1. Ga$_{3}$Pd$_{7}$ (space group No. 12), ion: Pd, by: vacancy, directions: 1: a learned potential (on structures that it relaxed and DFT didn't) ML-potential V_Pd hopping barrier E$_{mig}$ for the easiest percolating pathway 0.86 eV
2. Sr2NiRh (space group Amm2), neutral Sr vacancy, Sr-rich: r²SCAN formation energy 2.3 eV
3. Ca$_{5}$N$_{6}$Si$_{2}$ (space group No. 12): r²SCAN bulk modulus K 104 GPa
4. TaNi2Se3 (space group P21/m): r²SCAN+rVV10 enthalpy of formation -0.6 eV atom⁻¹
5. NbScSi (space group No. 129): revTPSS (remark: the magnetic order is undecided) net magnetic moment μ 0.0 μB/atom
6. C$_{2}$F$_{4}$O$_{4}$S(10-1) slab (space group No. 14): r²SCAN+rVV10 surface energy γ 0.1 J m-2
7. SiO2 (space group Fd-3m): HSE theoretical min. direct gap 7.17 eV, theoretical density 1.97 g cm⁻³, energy above the lowest-energy combination of other phases 12 meV/atom; vs lab value: density = 2.2 g/cm³ (β-cristobalite, high-temperature form); SiO2 (P42/mnm): optical gap = 8.75 eV (single crystal, 290 K, optical absorption threshold)
8. InIr$_{7}$ (space group No. 225): r²SCAN bulk modulus K 326 GPa
9. CrGe$_{17}$N$_{18}$Zr$_{36}$ (space group No. 187): r²SCAN theoretical bandgap energy 0.0 eV
10. N$_{3}$Na$_{3}$W(010) slab (space group No. 9): r²SCAN IP 2.2 eV
11. AlK$_{3}$Se$_{3}$ (space group No. 14): r²SCAN theoretical density 2.90 g cm⁻³, energy above the lowest-energy combination of other phases -21 meV/atom, energy of cohesion 3.36 eV atom⁻¹
12. AlNaO$_{8}$S$_{2}$ (space group No. 12): the study of doping limits (r²SCAN, against HSE06's band edges) p-type doping limit above the VBM 1.37 eV
13. MgPd$_{5}$Se (space group No. 123): r²SCAN bulk modulus K 141 GPa
14. SeTe (space group No. 152): r²SCAN+rVV10 theoretical density 5.66 g cm⁻³, energy above the lowest-energy combination of other phases 0 meV/atom, energy of cohesion 2.62 eV atom⁻¹
15. BiSc$_{2}$Te(10-11) slab (space group No. 187): r²SCAN+rVV10 surface energy γ 1.0 J m-2
16. O$_{3}$Pb$_{2}$Rb$_{2}$ (space group No. 199), neutral Pb vacancy, in the lead-rich limit: r²SCAN formation energy 3.8 eV